Computed values

compound; symmetry; case; method; remark; result; experiment
galena (PbS); Fm-3m; +1.5% biaxial strain in the (001) plane; GW (G0W0@PBE); -; calculated Eg^dir 0.882 eV; unstrained PbS (rocksalt, Fm-3m): smallest direct gap 0.41 eV (300 K, direct)
CuAu-ordered GaInP₂; P4̄m2; -1.5% biaxial strain in the (001) plane; HSE06@PBE; -; calculated Eg^dir 1.556 eV; unstrained Ga0.5In0.5P (alloy, F-43m): band gap 1.9 eV (298 K, direct, random alloy (disordered Ga/In))
CuBiSO; P4/nmm; -; optB88-vdW; doubtful; me* 0.25 m_0; -
MgLiSn; F-43m; +3% uniaxial strain along [111]; SCAN; -; "DOS near EF (about ±0.2 eV) 0.415 states/eV per atom; mean magnitude of the group velocity on the Fermi surface 8.647 10⁵ m/s; E(ε) − E(0) 2.601 meV/atom; uniaxial normal stress (compression negative) 1.214 GPa"; -
RbFe4SbO7; P63mc; -; PBE+U; -; "unit cell dimension a 6.299 Å; lattice parameter c 10.46 Å"; -
VTaS₂Se₂; -; freestanding sheet; PBE; -; calculated E_gap 0.0 eV; -
LuNaSe₂; R3̄m; on the lattice of NaLuS2; HSE06@PBE; -; calculated E_gap 2.4 eV; -
AlB₂N₂P; P3m1; -; rev-vdW-DF2; -; DOS near EF (about ±0.2 eV) 0.130 states/eV per atom; -
PdCuAu; P2/m; +2.4% shear strain between [100] and [010]; PBEsol; -; "DOS(EF) 0.330 states/eV per atom; E(ε) − E(0) 2.147 meV/atom; τ_shear 1.946 GPa"; -
hexagonal VBaS₃; P6₃/mmc; -; r²SCAN; -; calculated E_gap 0.0 eV; -
Ga₃InTeSe₃; P3m1; +1% uniaxial strain along [11-20]; PBE+D3(BJ); -; calculated E_gap 0.0 eV; -
NiSe; P4₂/mmc; -; PBEsol; -; volume 18 Å³/atom; NiSe (P63/mmc): volume 15.51 Å³/atom (diffraction)
CuCl; F4̄3m; on the lattice of CuBr; PBE+U; -; "orientationally averaged effective hole mass (harmonic average) 1.132 m_0; G_Hill 10.93 GPa; Hill-averaged Young's modulus 26.88 GPa; C11 27.35 GPa; C12 11.16 GPa"; "unstrained CuCl (F-43m): hole mass 2 m_e (experimental value from a literature table), Young's modulus 24.8 GPa; unstrained CuCl (cubic, F-43m): C11 45.4 GPa (single crystal, 298 K); unstrained CuCl (sphalerite, F-43m): C12 36.2 GPa (300 K); unstrained CuCl (zincblende, F-43m): shear modulus 8.78 GPa (Hill average from single-crystal stiffnesses, ultrasonic pulse)"
rock-salt ZrN; Fm-3m; -; PET-OMAD-S (machine-learned potential); -; compression modulus 240 GPa; bulk modulus 216 GPa (single crystal, from measured single-crystal elastic constants)
LiInO2; I41/amd; -2% uniaxial strain along [001]; PBEsol; without LO-TO splitting; highest Γ-point phonon frequency 528 cm-1; -
CeSrO₃; P3m1; -3% biaxial strain in the (0001) plane, other dimensions held; PBEsol0; -; calculated E_gap 4.5 eV; -
Ca3ZnO4; P4/mmm; -; r²SCAN+rVV10; doubtful; orientationally averaged effective hole mass (harmonic average) 1.443 m_0; -
MoWN; P2/m; +1.5% shear strain between [010] and [100]; WC; -; calculated E_gap 0.0 eV; -
α-NiS; -; +2.4% biaxial strain in the (0001) plane, other dimensions held; LDA; -; "DOS near EF (about ±0.2 eV) 0.658 states/eV per atom; mean magnitude of the group velocity on the Fermi surface 3.609 10⁵ m/s; E(ε) − E(0) 16.92 meV/atom; average in-plane normal stress (+ tensile, − compressive) 8.450 GPa"; -
AlIn₃NAs₃; P3m1; -; GFN1-xTB (tight binding); without LO-TO splitting; highest Γ-point phonon frequency 551 cm-1; -
zinc-blende GaAs; F-43m; +0.75% biaxial strain in the (110) plane; MACE-MPA-0 (machine-learned potential); -; "E(ε) − E(0) 1.063 meV/atom; average in-plane normal stress (+ tensile, − compressive) 0.948 GPa"; -
Ba₂OSe; P3m1; -; MACE-MPA-0 (machine-learned potential); -; volume 37 Å³/atom; -
FeCaH₃; Pm3̄m; -; PBEsol; -; "maximum site-projected spin moment 0.922 Bohr magnetons; G_Hill 73.24 GPa; Hill-averaged Young's modulus 177.2 GPa; C11 221.6 GPa; C12 41.92 GPa; C44 63.86 GPa"; -
Fe₂CrBAs; Cmcm; -; PBE; -; heat of formation 0.0 eV per atom; -